DFT results

crystal; space group; system; theory; result; observed
Zr3N4; I4/mmm; -; PBE; net spin moment 0.0 μB/atom; -
cubic ZnIn2S4; Fd-3m; -; HSE06; calculated lowest direct bandgap 2.48 eV; ZnIn2S4 (P63mc): band gap = 2.46 eV (powder, diffuse reflectance)
Ac2Ni2O5; Pmmm; -; r2SCAN+U; "mass density 9.05 g/cm³; energy relative to competing phases 107 meV per atom; DOS(E_F) 0.06 per eV per atom"; -
RbKCa2P2; P4/nmm; -; HSE06; calculated VBM–CBM gap 2.4 eV; -
FeAsO4; I-4; -; r2SCAN+U; "mass density 3.03 g/cm³; energy relative to competing phases 44 meV per atom"; FeAsO4 (monoclinic, P21/c): density = 4.32 g/cm³ (single crystal, specific gravity)
Eu2CuGaSn2; P3m1; -; r2SCAN+rVV10; calculated VBM–CBM gap 0.0 eV; -
Fe7As; Im-3m; double counting: fixed, kelvin: 600; PBEsol+DMFT at 600 K with a fixed double counting; spectral weight on magnetic ions normalised to the total at the poorer edge of the DMFT energy gap, assigned 0 if there is no gap or a broad band sets it 0.0 %; -
FeAl3O6; Pna21; -; r2SCAN+U; volume 9 Å³ per atom; -
RbNiBr3; Pm-3m; -; r2SCAN; net spin moment 0.0 μB/atom; -
KLi2As; R-3m; -; r2SCAN+rVV10; volume 23 Å³ per atom; -
MgNiO(SO4); C2/c; -; r2SCAN+U; "largest atomic magnetic moment 1.70 μB; magnetization 0.00 T; min(E_non-FM) − E_FM -2.3 meV per magnetic atom"; -
Li2AgSb; Fm-3m; -; r2SCAN+rVV10; "mass density 5.86 g/cm³; energy relative to competing phases 64 meV per atom; cohesive energy per atom 2.73 eV per atom; DOS(E_F) 0.31 per eV per atom"; -
LuSc2Ir2Ga3; P3m1; -; PBE; net spin moment 0.0 μB/atom; -
TiNbO3; R3c; -; r2SCAN+U; "mass density 5.58 g/cm³; energy relative to competing phases 187 meV per atom"; -
K2MgBr4; I4/mmm; -; r2SCAN; "mass density 3.07 g/cm³; energy relative to competing phases 30 meV per atom; cohesive energy per atom 3.10 eV per atom"; -
K2SbAs3Te2; P-1; -; HSE06; calculated VBM–CBM gap 1.3 eV; -
Ag2O; Fd-3m; -; PBE; "mass density 8.62 g/cm³; energy relative to competing phases 191 meV per atom; cohesive energy per atom 2.62 eV per atom; DOS(E_F) 0.76 per eV per atom"; Ag2O (Pn-3m): density = 7.1 g/cm³ (293 to 298 K), cohesive energy = 849.32 kJ/mol (enthalpy of atomisation at 298 K)
CaAs2O6; P-31m; -; diffusion Monte Carlo on cohesion (with LDA's fixed nodes); cohesive energy E_coh from diffusion quantum Monte Carlo 4.74 eV per atom; -
TaPO2N2; P4322; -; r2SCAN+rVV10; volume 10 Å³ per atom; -
NaSc2O3(OH); P21/m; -; r2SCAN; calculated lowest direct bandgap 4.73 eV; -
Cr3(BO3)2; P2/m; -; r2SCAN+U; "largest atomic magnetic moment 2.99 μB; magnetization 0.00 T; min(E_non-FM) − E_FM -66 meV per magnetic atom"; -
ThO2; P4/nmm; -; HSE06; calculated lowest direct bandgap 3.67 eV; ThO2 (fluorite (cubic), Fm-3m): band gap = 5.4 eV (single crystal, spectroscopic ellipsometry)
FeO; P-1; -; r2SCAN+U; volume 11 Å³ per atom; FeO (R-3m): volume = 10.07 Å³/atom (8 K, diffraction)
TlBiXeO2; Cmcm; -; HSE06; calculated VBM–CBM gap 3.3 eV; -